DFT results

DFT-LDA predicts that tetragonal MgLa2Y (space group P4mm, tetragonal) has a formation energy per atom of -0.04 eV per atom.
rMS-RPBEl predicts that SnPt2S2Te2Se2 (space group Cm) (remark: doubtful: it includes the strain energy of another functional's geometry) has a formation energy per atom of -0.32 eV per atom.
r²SCAN predicts that rhombohedral lead hafnate (PbHfO3) (space group R3c, rhombohedral) has a formation energy per atom of -2.76 eV per atom.
LAK gives tetragonal TiRhAl2 (space group P4mm, tetragonal) (remark: doubtful: it includes the strain energy of another functional's geometry) a formation energy per atom of -0.61 eV per atom.
GGA-PBEsol predicts that tetragonal NbNi2Al (space group P4/mmm, tetragonal) has a formation energy per atom of -0.45 eV per atom.
AM05 predicts that orthorhombic CsMgAgS2 (space group Cmme, orthorhombic) has a formation energy per atom of -1.06 eV per atom.
GGA-PBEsol gives Sn4SiGe5 (space group R3m) a formation energy per atom of 0.06 eV per atom.
DFT-LDA predicts that monoclinic Sr2CdIn3 (space group Cm, monoclinic) (remark: doubtful: it includes the strain energy of another functional's geometry) has a formation energy per atom of -0.51 eV per atom.
MACE-MPA-0 (machine-learned potential) predicts that cubic Cs3SeO4H (space group P-43m, cubic) has a formation energy per atom of -1.24 eV per atom.
PET-OMAD-S (machine-learned potential) predicts that Cd2ZnS2Te (space group P3m1) has a formation energy per atom of -0.50 eV per atom.
vdW-DF-cx predicts that trigonal TlGa3Al2P6 (space group P3m1, trigonal) (remark: doubtful: it includes the strain energy of another functional's geometry) has a formation energy per atom of -0.32 eV per atom.
PET-OMat-S (machine-learned potential) predicts that orthorhombic Y2Rh2PbSi (space group Imma, orthorhombic) has a formation energy per atom of -0.73 eV per atom.
vdW-DF-C09 predicts that orthorhombic Sc3Ti2GaCo6 (space group Immm, orthorhombic) (remark: doubtful: it includes the strain energy of another functional's geometry) has a formation energy per atom of -0.42 eV per atom.
LAK predicts that monoclinic Ti4RuIrSi4 (space group C2/m, monoclinic) (remark: doubtful: it includes the strain energy of another functional's geometry) has a formation energy per atom of -0.79 eV per atom.
MACE-MPA-0 (machine-learned potential) gives tetragonal MnCr2CuN (space group P4/mmm, tetragonal) a formation energy per atom of -0.22 eV per atom.
DFT-LDA predicts that tetragonal MgPd5Al4 (space group P4/mmm, tetragonal) has a formation energy per atom of -0.90 eV per atom.
SCAN predicts that orthorhombic WV2Si6 (space group C222, orthorhombic) (remark: doubtful: it includes the strain energy of another functional's geometry) has a formation energy per atom of -0.37 eV per atom.
PET-OMat-S (machine-learned potential) predicts that rhombohedral Co3NiSi4 (space group R3, rhombohedral) has a formation energy per atom of -0.57 eV per atom.
DFT-LDA predicts that TiGeO4 (space group C2221) (remark: doubtful: it includes the strain energy of another functional's geometry) has a formation energy per atom of -2.49 eV per atom.
GGA-PBEsol predicts that trigonal BaTiNb2O8 (space group P-3m1, trigonal) has a formation energy per atom of -2.86 eV per atom.
PET-MAD-S 1.6 (machine-learned potential) predicts that tetragonal LaZrAs (space group P4/nmm, tetragonal) has a formation energy per atom of -1.15 eV per atom.
AM05 gives orthorhombic Sc2ZrN (space group Immm, orthorhombic) (remark: doubtful: it includes the strain energy of another functional's geometry) a formation energy per atom of -0.94 eV per atom.
BLYP predicts that Co2FeSn (space group P4/mmm) has a formation energy per atom of 0.18 eV per atom.
DFT-LDA predicts that CdInPSe (space group R3m) has a formation energy per atom of -0.36 eV per atom.
WC gives SrAlAgSn2 (space group I-4m2) (remark: doubtful: it relaxed to a cell whose proportions differ from the given one's by over 8%) a formation energy per atom of -0.33 eV per atom.
As measured, Mg2Si (Fm-3m) has a formation enthalpy of -67 kJ/mol. PBEsol+D3 predicts that Ni2In-type magnesium silicide has a formation energy per atom of 0.07 eV per atom.
N12 predicts that cubic Be2Au (space group Fd-3m, cubic) has a formation energy per atom of -0.06 eV per atom.
r²SCAN predicts that monoclinic Mg2NaInSe4 (space group Cm, monoclinic) has a formation energy per atom of -1.19 eV per atom.
r²SCAN+SOC gives tetragonal Au4Sn3 (space group I4/mmm, tetragonal) a formation energy per atom of 0.03 eV per atom.
As measured, CaV2O6 (C2/m) has a formation enthalpy of -2329 kJ/mol (298 K, Kubaschewski's thermochemical tables). GGA-PBEsol gives monoclinic calcium metavanadate (CaV2O6) (space group C2/m, monoclinic) a formation energy per atom of -2.68 eV per atom.
r²SCAN gives tetragonal CsNaCdTe2 (space group I-4m2, tetragonal) a formation energy per atom of -1.02 eV per atom.
PET-OMAD-S (machine-learned potential) predicts that orthorhombic ordered Ga0.2Al0.8As0.8Sb0.2 (space group Imm2, orthorhombic) has a formation energy per atom of -0.33 eV per atom.